Simulation summary

## B3 aluminum monophosphide
DFT (LDA) results
cell volume per atom: 20.0 Å3/atom

## HgCdTe2 (space group #156)
DFT (LDA) results
cell volume per atom: 32.6 Å3/atom

## MoVTi2N2 (space group #44), -1% uniaxial deformation along [010]
DFT-r2SCAN results
cell volume per atom: 11.9 Å3/atom

## Ni2GeSi (space group #25)
DFT-PBE results
cell volume per atom: 12.6 Å3/atom

## Ge3Si (space group #187), +1.5% uniaxial deformation along [0001]
DFT (LDA) results
cell volume per atom: 22.0 Å3/atom

## AlSr3As3 (space group #64), -3% uniaxial deformation along [100]
DFT-r2SCAN results
cell volume per atom: 28.4 Å3/atom
experiment: unstrained AlSr3As3 (Cmce): volume 28.48 Å³/atom (200 K, diffraction)

## delta-Ni2Al3 (space group #164), +0.8% uniaxial deformation along [0001]
EAM (force field) results
cell volume per atom: 15.8 Å3/atom

## SnZrPb2O6 (space group #123)
DFT-PBEsol results
cell volume per atom: 13.9 Å3/atom

## In2Ge2O7 (indium digermanate) (space group #227), (001) biaxial strain, ε = -2%
DFT (LDA) results
cell volume per atom: 10.0 Å3/atom
experiment: unstrained In2Ge2O7 (C2/m): volume 12.73 Å³/atom (300 K, diffraction)

## SnGe (space group P2)
SevenNet-l3i5 (machine-learned potential) results
cell volume per atom: 23.9 Å3/atom

## SnHfSrBaO6 (space group #47), -0.8% uniaxial deformation along [010]
DFT-r2SCAN results
cell volume per atom: 13.9 Å3/atom

## Ag2Ge2O3 (space group #166)
DFT-PBEsol results
cell volume per atom: 14.2 Å3/atom

## ZrSe2 (zirconium(IV) selenide) (space group #225)
PBE+D3(BJ) results
cell volume per atom: 23.1 Å3/atom

## ZnCd3Se4 (space group #4), +0.5% uniaxial deformation along [001]
Stillinger-Weber (force field) results
cell volume per atom: 26.4 Å3/atom

## MgSrH4 (space group #36), pressurized to 2 GPa
PET-OMat-S (machine-learned potential) results
cell volume per atom: 11.9 Å3/atom

## Sn2TiSe6 (space group #12), -1.5% uniaxial deformation along [010]
PBE+D3(BJ) results
cell volume per atom: 23.8 Å3/atom

## MoW3Se8 (space group #44)
GFN1-xTB (tight binding) results
cell volume per atom: 19.0 Å3/atom

## CdMgNa2 (space group #194)
r2SCAN+SOC results
cell volume per atom: 28.0 Å3/atom

## BaMn2As2 (barium manganese arsenide) (space group #139), (001) biaxial strain, ε = -0.5%
CHGNet 0.3.0 (machine-learned potential) results
cell volume per atom: 21.5 Å3/atom

## TaScSr2O6 (space group #12)
SevenNet-0+D3(BJ) (machine-learned potential) results
cell volume per atom: 13.2 Å3/atom

## D023 ZrAl3 (space group I4/mmm), +4.5% biaxial strain in the (001) plane
EAM (force field) results
remark: doubtful: it relaxed to a cell whose proportions differ from the given one's by over 8%
cell volume per atom: 18.6 Å3/atom
experiment: unstrained ZrAl3 (I4/mmm): volume 17.34 Å³/atom (diffraction)

## Nb2HfN3 (space group #123), pressurized to 6 GPa
DFT-r2SCAN results
cell volume per atom: 10.8 Å3/atom

## Ge4SSe3 (space group #6), pressurized to 2 GPa
rev-vdW-DF2 results
cell volume per atom: 21.6 Å3/atom

## Ba4Ta2O9 (space group P63/m), +2.4% biaxial strain in the (0001) plane
PET-OMAD-S (machine-learned potential) results
cell volume per atom: 18.0 Å3/atom
experiment: unstrained Ba4Ta2O9 (P63/m): volume 17.83 Å³/atom (diffraction)